DFT results

At the MACE-MPA-0+D3(BJ) (machine-learned potential) level, Zr<sub>2</sub>TiS<sub>3</sub>H<sub>3</sub>I<sub>3</sub> in Cm, monoclinic shows a G<sub>H</sub> of 24.29 GPa, a VRH-averaged elastic modulus E of 61.76 GPa and a ν<sub>H</sub> of 0.272.
At the r2SCAN+D3(BJ) level, K2SrTa2O7 in I4/mmm shows an atomic volume of 14.2 Å^3/atom. Measurements on K2SrTa2O7 (I4/mmm) find a volume of 14.42 Å³/atom (diffraction).
According to r2SCAN+rVV10, γ-TiAl ([001] axis strained uniaxially by -1%) has a theoretical E<sub>g</sub> of 0.00 eV. Experiment gives unstrained TiAl (phase not stated) a band gap of 0 eV (metallic, no gap).
According to DFT (LDA), LiYPtPb in F-43m, cubic has a theoretical direct band gap of 0.684 eV.
At the DFT-HSE06 level, Pd2AuCu2 in C2/m shows a density of electronic states g(E) within roughly 0.4 eV on either side of the Fermi level of 0.226 states/eV per atom.
According to MACE-MPA-0 (machine-learned potential), LaPt<sub>2</sub>Zn<sub>2</sub> in P4/mmm, tetragonal has a bulk modulus B<sub>0</sub> of 96 GPa.
At the DFT-HSE06 level, MgHf2Au3 in P4/mmm (at 7.5 GPa) shows an atomic volume of 17.8 Å^3/atom.
At the SevenNet-l3i5 (machine-learned potential) level, Ag<sub>3</sub>SO<sub>4</sub>F in P-43m, cubic shows a frequency of the lowest Γ-point optical mode (negative values denote imaginary frequencies) of 37.25 1/cm.
At the HSEsol level, In<sub>2</sub>Se in P-3m1, trigonal ((11-20) in-plane biaxial strain of -1%) shows a frequency of the lowest Γ-point optical mode (negative values denote imaginary frequencies) of 84.78 1/cm.
At the DFT-PBEsol level, Mg<sub>2</sub>PbS<sub>3</sub> in P-3m1, trigonal shows an average electron effective mass of 0.37 m_e.
According to DFT-r2SCAN, ordered YSc<sub>0.5</sub>In<sub>0.5</sub>N<sub>2</sub> in P4/mmm, tetragonal ((001) in-plane biaxial strain of -1%) (remark: without LO-TO splitting) has a top zone-centre optical mode of 496 1/cm.
According to revPBE0+SOC, wolframite-type ScTaO<sub>4</sub> ([100] axis strained uniaxially by -2%) has a theoretical direct band gap of 6.549 eV.